First-principles data

compound, symmetry, case, theory, remark, result, experiment
Sn2Si4CGe5, "Cm, no. 8", at a pressure of 2 GPa, r²SCAN, -, distance from Sn to its farthest first-shell neighbor 2.256 angstrom; relative volume change -2.384 %, -
Hf4TiN5, I4/mmm, -, PET-MAD-S 1.6 (machine-learned potential), -, bulk elastic modulus 230 GPa, -
PdAuSn6Bi2, C2, -, GGA-PBEsol, -, volume per atom 25.2 Å3/atom, -
iron diboride, "P6/mmm, no. 191", under uniaxial strain of -2.4% in the [0001] direction, GGA-PBEsol, -, volume per atom 7.0 Å3/atom, unstrained FeB2 (P6/mmm): volume = 8.12 Å³/atom (diffraction)
Al4AsP3, "P-43m, no. 215", (111) in-plane biaxial strain of +1.5%, MACE-MPA-0 (machine-learned potential), without LO-TO splitting, highest optical phonon frequency at Γ 395 cm⁻¹, -
PbZn2SeTe2, "Imm2, no. 44", -, mBJ, doubtful, electron band mass 0.37 m0, -
manganese monotelluride, "P6_3/mmc, no. 194", (11-20) in-plane biaxial strain of +1%, LDA, -, mean density of states in a window of roughly ±0.2 eV centred on EF 0.502 states/eV per atom; avg. Fermi velocity vF 2.809 10⁵ m/s; largest single-site spin moment (m_max) 3.535 Bohr magnetons, "unstrained MnTe (NiAs type, P63/mmc): ordered moment = 5 μB (for Mn)"
NbMoN2, "P6_3/mmc, no. 194", under uniaxial strain of +0.8% in the [0001] direction, GGA-PBE, -, volume per atom 10.5 Å3/atom, -
cadmium dichloride, -, two-dimensional crystal, LDA, -, ionization energy 7.93 eV, -
Zr3CN, R-3, -0.8% uniaxial strain along [0001], GGA-PBEsol, -, mean density of states in a window of roughly ±0.2 eV centred on EF 0.729 states/eV per atom; ΔE vs. the undeformed cell 0.852 meV/atom; stress along the uniaxial loading direction (positive for tension) -2.318 GPa, -
Au3Sn, "Fm-3m, no. 225", -, r²SCAN, doubtful, avg. Fermi velocity vF 11.49 10⁵ m/s, -
alpha-Ti, P63/mmc, +1.6% biaxial strain in the (0001) plane, GFN1-xTB (tight binding), -, ΔE vs. the undeformed cell 8.710 meV/atom; mean in-plane stress σ∥ (positive = tensile) 3.901 GPa, -
orthorhombic Ag3Sn, -, -, PBEsol+D3(BJ), -, mean density of states in a window of roughly ±0.2 eV centred on EF 0.290 states/eV per atom, -
Ca3BiTaO7, "I4mm, no. 107", at a pressure of 1 GPa, PET-MAD-S 1.6+D3(BJ) (machine-learned potential), -, volume per atom 15.5 Å3/atom, -
rhombohedral elemental antimony, -, at a pressure of 3 GPa, PBE+D3(BJ), doubtful, mean density of states in a window of roughly ±0.2 eV centred on EF 0.126 states/eV per atom, -
CoFe, "Cmmm, no. 65", at a pressure of 6 GPa, r²SCAN, -, mean density of states in a window of roughly ±0.2 eV centred on EF 0.514 states/eV per atom; avg. Fermi velocity vF 5.640 10⁵ m/s; near-EF spin polarization -48.24 %; largest single-site spin moment (m_max) 2.742 Bohr magnetons, "CoFe (Pm-3m) at ambient pressure: ordered moment = 2.8 μB (for Fe, ordered alloy, approximate, neutron diffraction and magnetization)"
In2TaNbP4I4, -, two-dimensional crystal, GGA-PBE, doubtful, electron affinity χ 5.16 eV, -
GaLuO3, "R3c, no. 161", -, GGA-PBEsol, -, stiffness matrix element C33 177.4 GPa; stiffness matrix element C44 65.08 GPa; isotropic Poisson ratio (VRH) 0.307; longitudinal sound speed in the polycrystalline material 5.335 km/s; S-wave velocity of the polycrystalline material 2.816 km/s; θD from elastic constants 418.9 K, -
Hf3Zr3C4, "P3m1, no. 156", -, GGA-PBEsol, -, volume per atom 15.1 Å3/atom, -
Sb2Te3, -, "sheet, -1.6% uniaxial strain along a shortest lattice vector", GGA-PBE, -, ΔE vs. the undeformed cell 1.514 meV/atom; uniaxial stress as force per unit width (positive for tension) -0.931 N/m, -
zinc-blende gallium mononitride, -, -, PBE+D3, -, longitudinal sound speed in the polycrystalline material 7.263 km/s; S-wave velocity of the polycrystalline material 4.152 km/s; θD from elastic constants 604.8 K, "GaN (P63mc): longitudinal speed of sound = 7.799 km/s (single crystal, average of measured single-crystal elastic constants), transverse speed of sound = 4.44 km/s (from the single-crystal elastic constants); GaN (wurtzite, P63mc): Debye temperature = 600 K"
CdInGaO4, Imma, -1.5% biaxial strain in the (100) plane, HSE06@PBE, -, computed Eg (direct) 2.478 eV, -
4H-carborundum, -, P63mc starting geometry (form 2), WC, doubtful: it includes the strain energy of another functional's geometry, relative total energy (R3m phase taken as zero) -0.23 meV/atom, -
natrite (disodium carbonate), -, (001) in-plane biaxial strain of +1.5%, mBJ, doubtful, hole conductivity effective mass (directional harmonic mean) 4.726 m0, -
Cd5ZnS3Se3, "P3m1, no. 156", "biaxially strained by +1% in the (0001) plane, cell otherwise fixed", r²SCAN, -, ΔE vs. the undeformed cell 1.529 meV/atom; mean in-plane stress σ∥ (positive = tensile) 1.180 GPa, -
ScGe2SbTe5, P3m1, -, LDA, -, hole conductivity effective mass (directional harmonic mean) 0.148 m0, -
Ga4AlAs5, "I-4, no. 82", -, GFN1-xTB (tight binding), -, lowest zone-center optical phonon frequency (negative if imaginary) 72.93 cm⁻¹, -
PbSnO2, -, "two-dimensional crystal, uniaxial ε = -1.5% along the shortest lattice translation", LDA, -, computed Eg (direct) 2.678 eV, -
Pb2SeTe, "P-4m2, no. 115", -, GGA-PBEsol, -, computed energy gap 0.18 eV, "PbSe0.5Te0.5 (alloy, Fm-3m): band gap = 0.3 eV (300 K, optical gap)"
Al4TeSe2S, P3m1, -, PBE+D3(BJ), -, volume per atom 25.1 Å3/atom, -
B-ditantalum pentoxide, -, -, LAK, doubtful: it includes the strain energy of another functional's geometry, relative total energy (Cm phase taken as zero) -80.63 meV/atom, -
TaNbN2, "P3m1, no. 156", at a pressure of 10 GPa, GGA-PBEsol, -, mean density of states in a window of roughly ±0.4 eV centred on EF 0.296 states/eV per atom, -